First-principles data

Within DFT-PBE, HfSn3C4 [P-43m, no. 215] is found to have a volume of 16.4 Å³/atom.
Within MACE-MPA-0 (machine-learned potential), BaSr2Ca15 [C2/m, no. 12] is found to have a volume of 44.8 Å³/atom.
Within DFT-PBEsol, ordered MgZnSn0.5Si0.5O4 [Imm2, no. 44] is found to have a volume of 10.6 Å³/atom.
Within EAM (force field), Fe4Co2NiPd [Pmma, no. 51] is found to have a volume of 12.0 Å³/atom.
Within MACE-MPA-0 (machine-learned potential), In3AsSb2 [P-3m1, no. 164] is found to have a volume of 26.9 Å³/atom.
Lu2TaNbO8 [Immm] was studied in DFT-r2SCAN, where its volume equals 12.9 Å³/atom.
Within rSCAN, zinc-blende Si0.5Ge0.5 is found to have a volume of 21.4 Å³/atom.
ordered Cd0.4Hg0.4Zn0.2S [Imm2, no. 44] was studied in revPBE+D3, where its volume equals 24.2 Å³/atom.
LiAg3 [I4/mmm, no. 139] was studied in DFT-PBEsol, where its volume equals 16.0 Å³/atom.
Ta2NbV3N6 [P-6] was studied in PET-MAD-S 1.6 (machine-learned potential), where its volume equals 10.5 Å³/atom.
ordered ZrGe0.5Si0.5O4 [I-4, no. 82] was studied in MACE-MPA-0+D3(BJ) (machine-learned potential), where its volume equals 10.4 Å³/atom.
RhCo3 [P-6m2] was studied in DFT-PBE, where its volume equals 11.9 Å³/atom.
Within r2SCAN+rVV10, SnBiSbTe4 [C2/m] is found to have a volume of 33.4 Å³/atom.
Within r2SCAN+D3(BJ), ordered BiSI0.25Cl0.75 [Pm, no. 6] is found to have a volume of 27.2 Å³/atom.
MgHgGeSe4 [C2, no. 5] was studied in PET-OMat-S (machine-learned potential), where its volume equals 27.6 Å³/atom.
As measured, GaP (F-43m) has a volume of 20.24 Å³/atom (diffraction). Within DFT-PBEsol, zinc-blende gallium phosphide is found to have a volume of 20.2 Å³/atom.